DFT results

HSE06+D3 predicts that XeF2 (space group I4/mmm) (at 2 GPa) (remark: without LO-TO splitting) has an ω_max(Γ) of 525 cm^-1. DFT (r2SCAN) predicts that monoclinic Pb2SrCaSe4 (space group P2/m) has a heat of formation of -1.49 eV per atom. DFT (r2SCAN) predicts that a two-dimensional structure of WMo2ReS8 (uniaxial Δa/a0 = -2%, with a the shortest lattice vector) has a work function Φ of 4.15 eV. DFT (LDA) gives α-oxygen (O) ((100) biaxial strain, ε∥ = -4.5%, ε⊥ = 0) (remark: doubtful: the cells may differ in a second way, such as a distortion that only some of them made, so their differences needn't come from the stated change) a theoretical energy band gap of 0.83 eV. SevenNet-l3i5 (machine-learned potential) gives orthorhombic MnFeSn (space group Pnma) a bulk modulus of 132 GPa. DFT-PBEsol gives monoclinic TaWO5 (space group C2/c) a N(E) within ~0.4 eV of EF of 0.379 states/eV per atom. DD-RSH-CAM gives pyrochlore calcium pyrotantalate a theoretical energy band gap of 4.56 eV. DFT (r2SCAN) predicts that cubic Ni3AuN (space group Pm-3m) (remark: doubtful: it includes the strain energy of another functional's geometry) has a heat of formation of -0.01 eV per atom. DFT (r2SCAN) gives Zr6GaP2 (space group P-62m) an a-axis length of 7.261 angstrom, a lattice parameter c of 3.817 angstrom, a theoretical density of 6.470 g/cm³, a nearest-neighbor distance averaged over all atoms of 2.764 angstrom, a minimum distance from Ga to its nearest neighbors of 2.674 angstrom and a maximum distance from Ga to its first-shell neighbors of 3.003 angstrom. DFT-PBEsol predicts that trigonal Cd4Zn2Se5Te (space group P3m1) has a heat of formation of -0.52 eV per atom. mTASK predicts that monoclinic Nb2Pt2S6TeSe (space group Cm) has a N(E) within ~0.4 eV of EF of 0.321 states/eV per atom. HISS gives trigonal Ta2HfGe3C6 (space group P3m1) a V/N of 13.2 Å³ per atom. DFT (r2SCAN) gives orthorhombic silver metasilicate (space group P212121) (uniaxially strained by +1.6% along [010]) a harmonic mean of the directional hole effective masses of 2.087 m_0, a strain energy Es of 0.309 meV/atom and a σ_uniaxial (tensile > 0) of 0.527 GPa. DFT-PBEsol gives trigonal Hg3ZnS2Te2 (space group P3m1) (with the lattice vectors of Cd3ZnS2Te2) a theoretical energy band gap of 0.00 eV. DFT (r2SCAN) predicts that rhombohedral magnesium telluride (space group R3m) has a V/N of 33.8 Å³ per atom. As measured, MgTe (P63mc) has a volume of 32.42 Å³/atom (diffraction). DFT (r2SCAN) gives monoclinic Bi2InS4I (space group C2/m) ((001) biaxial strain, ε∥ = +3%, ε⊥ = 0) (remark: doubtful) a harmonic mean of the directional hole effective masses of 0.908 m_0. hybrid DFT (HSE06) predicts that rhombohedral Ga13C2 (space group R-3m) has a heat of formation of 0.18 eV per atom. EAM (force field) predicts that Ti5Cu7 (space group P-3m1) (remark: without LO-TO splitting) has an ω_max(Γ) of 374 cm^-1. DFT (r2SCAN) predicts that monoclinic Co4CuPt3 (space group Cm) has a N(E) within ~0.2 eV of EF of 0.626 states/eV per atom, a spin polarization near the Fermi level of -56.89 % and a largest local spin magnetic moment μ_spin of 2.060 μ_B. hybrid DFT (HSE06) gives monoclinic Mg4La4N4SO3 (space group Cm) ((001)-plane biaxial strain: +4.5%) a theoretical direct band gap of 1.899 eV, a strain energy Es of 21.22 meV/atom and an average in-plane stress (tensile positive) of 4.271 GPa. r²SCANh gives cinnabar (mercury(II) sulfide) (space group P3221) ((11-20)-plane biaxial strain: +1.5%) a theoretical direct band gap of 2.631 eV. In the lab, unstrained HgS (P3221) shows a band gap of 2.0 eV. evGW@r²SCAN predicts that monoclinic Cu4Zr2Te5S (space group Cm) ((001) biaxial strain, ε∥ = +4.5%, ε⊥ = 0) has a theoretical direct band gap of 1.051 eV. rMGGAC predicts that Ga3AlN3P (space group R3m) has a theoretical direct band gap of 0.618 eV. hybrid DFT (HSE06) gives cubic K3NaNb4O12 (space group Im-3m) a theoretical direct band gap of 2.919 eV.